DFT results

| compound | space group | case | measured | method | remark | result |
|---|---|---|---|---|---|---|
| Sc9V4Fe intermetallic | P63/mmc, hexagonal | - | - | DFT-PBE | - | cell volume per atom 20.2 Å³/atom |
| CdZn2O3 | Cmc21 | +2% biaxial strain in the (001) plane | - | MACE-MPA-0 (machine-learned potential) | - | elastic strain energy 5.393 meV atom⁻¹; average in-plane stress (σ_xx + σ_yy)/2 (tensile > 0) 3.089 GPa |
| PtGe4STe4 | Cm, monoclinic | - | - | DFT (r2SCAN) | - | calculated band gap 0.00 eV |
| ordered NiGe0.5Si0.5 | Pmc21, orthorhombic | -1.2% uniaxial strain along [100] | - | DFT (r2SCAN) | - | density of states at the Fermi energy 0.281 states/eV per atom |
| MgAg2 | Immm | - | - | EAM (force field) | doubtful: it relaxed to a cell whose proportions differ from the given one's by over 8% | cell volume per atom 18.6 Å³/atom |
| Eu2Zn11Ga6 intermetallic | R-3m, rhombohedral | - | - | PBE+U | - | unit-cell parameter a 9.447 Å; lattice parameter c 13.26 Å |
| ordered Si0.5Ge0.5 | P3m1, trigonal | - | - | PBE0 | - | calculated minimum direct band gap 1.849 eV |
| ordered MoSe0.5S1.5 | - | freestanding sheet, +1.6% uniaxial strain along a shortest lattice vector | - | DFT-PBEsol | - | CBM depth below vacuum 4.15 eV |
| RhCo2 intermetallic | C2/m, monoclinic | - | - | DFT-PBE | - | near-Fermi-level density of states (DOS, window half-width ≈ 0.2 eV) 1.372 states/eV per atom; spin polarization P close to the Fermi level -43.91 %; maximum spin magnetic moment on a single atom 1.860 μ_B |
| Zn5SSe3Te | Imm2, orthorhombic | - | - | DFT-PBEsol | - | cell volume per atom 22.8 Å³/atom |
| tetragonal lead tungstate | - | - | bulk modulus = 67 GPa | r²SCAN+rVV10 | - | bulk modulus B_0 81 GPa |
| La3Hg intermetallic | P63/mmc, hexagonal | - | - | DFT-PBEsol | - | density ρ 8.612 g/cm^3; ⟨d_NN⟩ 3.304 Å; unit-cell parameter a 7.093 Å; lattice parameter c 5.464 Å; average nearest-neighbor distance at the 12-coordinate Hg site 3.439 Å |
| hafnium silicate (HfSiO4) | I41md, tetragonal | - | HfSiO4 (I41/amd): volume = 10.73 Å³/atom (diffraction) | DFT-PBE | - | cell volume per atom 10.5 Å³/atom |
| norsethite BaMgC2O6 | R-3m, rhombohedral | +2.25% biaxial strain in the (10-10) plane, other dimensions held | - | PBE+D3 | doubtful | orientationally averaged effective hole mass (harmonic average) 1.992 m_0 |
| CuPt-ordered GaP0.5As0.5 | - | +1.5% uniaxial strain along [0001] | - | MACE-MPA-0 (machine-learned potential) | - | elastic strain energy 1.854 meV atom⁻¹; uniaxial stress (tension positive) 1.781 GPa |
| Pb3GeSn2 | Cm | - | - | DFT (r2SCAN) | - | near-Fermi-level density of states (DOS, window half-width ≈ 0.2 eV) 0.169 states/eV per atom |
| lithium orthovanadate (Li3VO4) | Pmn21, orthorhombic | - | optical gap = 3.87 eV (single crystal, UV-visible transmission edge) | TPSS | - | calculated minimum direct band gap 4.233 eV |
| RbCuCrN2 (rubidium copper chromium nitride) | P-4m2, tetragonal | - | - | DFT-PBEsol | - | near-Fermi-level density of states (DOS, window half-width ≈ 0.2 eV) 0.349 states/eV per atom; spin polarization P close to the Fermi level 64.70 %; maximum spin magnetic moment on a single atom 1.884 μ_B |
| Sc2InGa2N5 (scandium indium gallium nitride) | R3m, rhombohedral | - | - | DFT (LDA) | - | cell volume per atom 10.5 Å³/atom |
| tetragonal TaRu | - | +2% biaxial strain in the (001) plane | unstrained TaRu (P4/mmm): volume = 15.79 Å³/atom (diffraction) | DFT-PBE | - | cell volume per atom 16.2 Å³/atom |
| ZrVN2 (zirconium vanadium nitride) | P-3m1, trigonal | -3% biaxial strain in the (0001) plane | - | SevenNet-l3i5 (machine-learned potential) | - | lowest optical phonon frequency at Γ (imaginary shown as negative) 149.4 1/cm |
| iron digermanide (FeGe2) | Fmmm, orthorhombic | -2% biaxial strain in the (110) plane | - | DFT-PBEsol | - | magnetic moment 0.00 μ_B/atom |
| TaRu2N3 | P-6m2 | - | - | PET-OMat-S (machine-learned potential) | without LO-TO splitting | highest optical phonon frequency at Γ 570 1/cm |
| PbSiC2 | I-42d, tetragonal | on the lattice of SnSiC2 | - | PET-MAD-S 1.6 (machine-learned potential) | - | Hill shear modulus 107.0 GPa; Hill-averaged Young's modulus 275.1 GPa; elastic stiffness coefficient c11 305.6 GPa; elastic stiffness coefficient c12 172.5 GPa; elastic stiffness coefficient c13 167.0 GPa; elastic stiffness coefficient c33 296.8 GPa |
| cobalt(II) telluride (CoTe) | Cmcm, orthorhombic | - | CoTe (B8, P63/mmc): density = 8.77 g/cm³ | DFT-PBEsol | - | density ρ 9.269 g/cm^3; ⟨d_NN⟩ 2.576 Å; unit-cell parameter a 3.850 Å; cell parameter along the b axis 6.672 Å; lattice parameter c 5.204 Å; average nearest-neighbor distance at the 8-coordinate Co site 2.583 Å |
| Si3Sn | P-4m2 | -0.8% biaxial strain in the (001) plane | - | GW (G0W0 from PBE) | - | calculated band gap 0.52 eV |
| LaH2F | P6/mmm, hexagonal | - | - | DFT (r2SCAN) | - | calculated band gap 2.82 eV |
| PbSnCl4 (lead tin chloride) | R-3m, rhombohedral | -2.4% biaxial strain in the (11-20) plane | - | DFT-PBEsol | - | calculated band gap 2.79 eV |
| PbGe3O8 | Cmmm, orthorhombic | - | - | MACE-MPA-0 (machine-learned potential) | - | bulk modulus B_0 172 GPa |
| Sr2RuNbO6 (strontium ruthenium niobium oxide) | C2/m, monoclinic | +2% uniaxial strain along [010] | - | DFT-PBE | - | near-Fermi-level density of states (DOS, window half-width ≈ 0.2 eV) 0.314 states/eV per atom; spin polarization P close to the Fermi level -82.14 %; maximum spin magnetic moment on a single atom 0.796 μ_B |
| MgZnO2 | R-3m | -3% uniaxial strain along [0001], other dimensions held | - | CHGNet 0.3.0 (machine-learned potential) | - | elastic strain energy 7.538 meV atom⁻¹; uniaxial stress (tension positive) -8.412 GPa |
| CdZn3S4 | P3m1 | -1% biaxial strain in the (0001) plane | Cd0.25Zn0.75S (alloy, P63mc): band gap = 3.2 eV (film, optical absorption) | DFT-PBE | - | calculated band gap 1.62 eV |